[rigid-ion Morse (force field)] SnZrBa2O6 in P4/mmm, tetragonal: volume = 14.4 Å³ per atom
[GGA-PBEsol] AgBeSb in P63mc: elastic constant C33 = 102.6 GPa, elastic constant C44 = 17.45 GPa, Poisson's ratio (Hill average) = 0.326, longitudinal speed of sound in a polycrystal = 3.604 km/s, transverse speed of sound in a polycrystal = 1.832 km/s, elastic Debye temperature = 228.5 K
[MACE-MPA-0 (machine-learned potential)] GaBiAu2O4 in P-3m1, trigonal: elastic constant C44 = 22.93 GPa, Poisson's ratio (Hill average) = 0.409, longitudinal speed of sound in a polycrystal = 3.514 km/s, transverse speed of sound in a polycrystal = 1.378 km/s, elastic Debye temperature = 186.5 K
[GGA-PBE] NiRu2Si6 in Immm, orthorhombic: formation energy = -0.36 eV per atom
[HSE06@PBE] SnBa2GeS4, two-dimensional crystal (remark: doubtful): ionization energy = 2.93 eV
[GGA-PBEsol] TiHfSr2O6 in P4/mmm, tetragonal (remark: doubtful): electron effective mass = 0.64 electron masses
[EAM (force field)] AlCuNi in P3m1, trigonal (remark: doubtful: it relaxed to a cell whose proportions differ from the given one's by over 8%): bulk modulus = 67 GPa
[WC] Ni3PdCo2Mn2 in Pmm2, orthorhombic: formation energy = -0.02 eV per atom
[GFN1-xTB (tight binding)] gallium nitride, two-dimensional crystal: mean in-plane Young's modulus of the sheet = 59.51 N/m
[SevenNet-0 (machine-learned potential)] Ba2Si3Ge in C2221: volume = 27.0 Å³ per atom
[LDA] lead metastannate in Amm2, orthorhombic, +2.25% biaxial strain in the (010) plane, other dimensions held: calculated smallest direct gap = 1.612 eV; vs experiment: unstrained PbSnO3 (Fd-3m): band gap 2.8 eV (powder, UV-vis diffuse reflectance)
[GGA-PBEsol] indium nitride: volume = 15.8 Å³ per atom; vs experiment: volume 15.39 Å³/atom (diffraction)
[GGA-PBEsol] Fe5Ni in Cmmm, at 7.5 GPa: volume = 10.6 Å³ per atom
[HSE] GaIn5Sb6 in Pm, monoclinic, +2.4% uniaxial strain along [010] (remark: doubtful: the step to a band edge, which was taken from another method's bands, may not hold here): calculated band gap = 0.25 eV
[r²SCAN] BaSnO2 in P4mm, -1.5% biaxial strain in the (001) plane: energy relative to the unstrained cell = 1.935 meV/atom, mean in-plane stress, positive in tension = -1.119 GPa
[PBE+D3(BJ)] WSnS2Se2 in P3m1, trigonal: density = 6.945 g/cm³, mean distance to the nearest neighbour = 2.552 Å, lattice constant a = 3.425 Å, lattice constant c = 12.35 Å, mean distance from the W site to its 6 nearest neighbours = 2.519 Å
[PBE+D3(BJ)] Ga4TeSe2S in R3m, rhombohedral, +1.5% biaxial strain in the (0001) plane: energy relative to the unstrained cell = 3.205 meV/atom, mean in-plane stress, positive in tension = 1.454 GPa
[PET-MAD-S 1.6 (machine-learned potential)] Co2PtPbO4 in P2/m, monoclinic: lowest optical phonon at the zone centre (negative if imaginary) = 28.10 cm⁻¹
[GGA-PBEsol] Pb3Si5 in Amm2, orthorhombic: formation energy = 0.36 eV per atom
[GGA-PBE] AuHf2 in I4/mmm, tetragonal, +4.5% biaxial strain in the (001) plane: lattice constant a = 3.392 Å, lattice constant c = 11.01 Å, density = 14.53 g/cm³, mean distance to the nearest neighbour = 2.987 Å, shortest distance from Au to its first shell of neighbours = 2.987 Å, longest distance from Au to its first shell of neighbours = 3.392 Å; vs experiment: unstrained AuHf2 (I4/mmm): a = 3.231, c = 11.606 Å (X-ray powder diffraction)
[rev-vdW-DF2] beta-H2CoO2, +0.8% biaxial strain in the (0001) plane: magnetic moment = 0.60 μB per atom
[PBE+U] FeRe2YO8 in P2/c, monoclinic: formation energy = -2.31 eV per atom
[MACE-MPA-0+D3(BJ) (machine-learned potential)] Sc2YN3 in P-3m1, trigonal, -0.8% biaxial strain in the (0001) plane (remark: without LO-TO splitting): highest zone-center phonon = 654 cm⁻¹
[r²SCAN] In3Ru in P4_2/mnm, tetragonal, +2.4% biaxial strain in the (001) plane: volume = 23.0 Å³ per atom
[PBE+D3(BJ)] Ga4TeSe3 in P3m1, trigonal (remark: without LO-TO splitting): highest zone-center phonon = 296 cm⁻¹
[GGA-PBEsol] Pt2Sn2S4Te3Se, two-dimensional crystal (remark: doubtful): work function = 4.68 eV
[GGA-PBEsol] Ga4SbAs2P in P-42m, tetragonal, +3% biaxial strain in the (001) plane: volume = 24.4 Å³ per atom
[r²SCAN] CoNiCuAl3 in Cmcm: formation energy = -0.29 eV per atom
[LDA] MoWSe3Te in P3m1, trigonal: volume = 20.8 Å³ per atom
[LAK] TiAlCN in P4/mmm, tetragonal, on the lattice of VTiCN: calculated band gap = 0.00 eV
[GLLB-SC] strontium stannate in R-3m, rhombohedral, on the lattice of SrTiO3: calculated band gap = 5.63 eV; vs experiment: SrSnO3 (Pnma): optical gap 3.88 eV (298 K, direct allowed, undoped sample, UV-visible absorption)
[GGA-PBEsol] GeSb2S4, sheet (remark: doubtful): electron affinity = 4.97 eV